Simulation summary

| compound | space group | system | theory | remark | result | experiment |
|---|---|---|---|---|---|---|
| rutile germanium dioxide(100) slab | - | film 4.4 angstroms in thickness | PBEsol | - | ionization energy 8.6 eV | - |
| S3Sn2Te | Ima2 | Sb_Sn (next to 4 S and 2 Te), 1 in every 8 substituted | PBE | - | substitution energy 0.5 eV | - |
| WMo3Se2Te6 | Pm | - | r²SCAN | doubtful: it includes the strain energy of another functional's geometry | energy of formation -0.3 eV/atom | - |
| HfSi4Ti | Amm2 | neutral Si_Ti, 30-site supercell, all Δμ = 0 relative to the elemental phases | PBEsol | - | defect formation energy 4.1 eV | - |
| Y2ScInN4 | R-3m | (11-20) surface, 6.7 Å film | LDA | - | mean distance to the nearest neighbour 2.135 Å; distance between the film's outermost nuclei 5.017 Å; shortest distance between two atoms 2.035 Å | - |
| Ti2NbVO8 | Cmm2 | - | PBEsol | - | net moment 0.2 μB/atom | - |
| TiPtSi | Pnma | (010) surface, 7.6 Å film | PBEsol | - | mean distance to the nearest neighbour 2.448 Å; distance between the film's outermost nuclei 6.026 Å; shortest distance between two atoms 2.345 Å | - |
| FeB-type titanium monosilicide(010) slab | Pnma | film 3.6 angstroms in thickness | LDA | - | density of states at the Fermi level 0.706 states/eV per atom | - |
| CoCuNi2(110) slab | Pmm2 | film 8.0 angstroms in thickness | PBEsol | - | net moment 0.7 μB/atom | - |
| cubic sodium selenoantimonate(001) slab | I-43m | film 7.4 angstroms in thickness | PBEsol | - | surface energy 0.2 J/m2 | - |
| ZrSiO4 (zirconium silicate) | I-4m2 | (100) facet, film 9.3 angstroms in thickness | RPBE | doubtful: it includes the strain energy of another functional's geometry | surface energy 0.5 J/m2 | - |
| LiO2Sb | P4mm | 2D sheet, number of layers: 3 | rev-vdW-DF2 | doubtful | ionization energy 4.6 eV | - |
| Ag5Au | P-3m1 | - | PBEsol | - | lattice constant a 2.858 Å; lattice constant c 14.13 Å | - |
| Mo3W2 | C2/m | - | PBE | - | shortest distance between two atoms 2.740 Å | - |
| Sb2OS2 (antimony oxysulfide) | C2/m | 2D sheet, number of layers: 2 | HSE06@PBE | - | electron affinity 3.4 eV | - |
| HfO9Sr3Ta2 | Cmmm | - | PBEsol | - | energy of formation -3.1 eV/atom | - |
| ReSi4V(100) slab | C2/m | film 3.9 angstroms in thickness | PBE | - | surface energy 2.2 J/m2 | - |
| MoP2 | Cmc21 | (010) surface, 22.3 Å film | r²SCAN | - | density of states within about 0.2 eV of the Fermi level 0.195 states/eV per atom | - |
| Hf2SnO6 | - | sheet | HSE06@PBE | - | electron affinity 4.1 eV | - |
| Ge2Sb2Te5 (GST) | Cm | (010) facet, film 9.0 angstroms in thickness | r²SCAN | doubtful | work function 4.7 eV | Ge2Sb2Te5 (metastable rock salt, Fm-3m): work function 5.1 eV (film, (111) face, laser photoemission) |
| GaInSe2(110) slab | P4/mmm | film 8.5 angstroms in thickness | PBEsol+D3(BJ) | doubtful: it includes the strain energy of another functional's geometry | surface energy 0.7 J/m2 | - |
| B2CoW2(100) slab | Immm | film 7.9 angstroms in thickness | MACE-MPA-0 (machine-learned potential) | - | surface energy 4.0 J/m2 | - |
| BiGe2Sb3Te8 | Pm | 2D sheet, thickness 1 layer | vdW-DF-cx | - | theoretical band gap 0.4 eV | - |
| α-tungsten diphosphide(100) slab | - | film 3.7 angstroms in thickness | optB88-vdW | - | density of states within about 0.2 eV of the Fermi level 0.588 states/eV per atom | - |
| Co2MoSi2V(100) slab | Pmn2_1 | film 3.5 angstroms in thickness | LDA | - | density of states within about 0.2 eV of the Fermi level 1.220 states/eV per atom | - |
| Sn2SSe2Te | Pm | - | LDA | - | density of states within about 0.2 eV of the Fermi level 0.123 states/eV per atom | - |
| Co3IrSi4 | R3 | neutral Si_Co, 32-site supercell, all Δμ = 0 relative to the elemental phases | PET-OMat-S (machine-learned potential) | - | defect formation energy 3.6 eV | - |
| Ge3O8Si | C2 | In_Ge (site 2 of 2), 1 in every 6 substituted | PW91 | doubtful: it includes the strain energy of another functional's geometry | substitution energy 3.1 eV | - |
| O4SiSn | Cmmm | - | HSEsol | - | theoretical band gap 4.0 eV | - |
| Sb2Te3 (antimony telluride) | - | 2D sheet | LDA | - | electron affinity 4.4 eV | - |
| BaF4Sr | R-3m | - | revTPSS | - | theoretical band gap 6.8 eV | - |
| SnTe2 (tin ditelluride) | I4_1/amd | neutral V_Sn, 24-atom supercell, Sn-rich conditions | r²SCAN | - | defect formation energy 1.6 eV | - |